DFT results

| Crystal | Space group | Functional | Result | experiment |
|---|---|---|---|---|
| K5AgO2Te | No. 123 | DFT (r2SCAN) | effective mass of electrons 1.13 m0 | - |
| beta-cristobalite AlPO4 | F-43m | DFT (PBEsol) | volume per atom 18.0 Å³/atom | AlPO4 (P3121): volume 12.89 Å³/atom (diffraction) |
| TaRhCu2 | No. 119 | hybrid DFT (HSE06) | computed bandgap 0.00 eV | - |
| MgScRhSn | F-43m | DFT (PBEsol) | softest optical mode frequency at q = 0 (negative if unstable) 62.41 cm^-1 | - |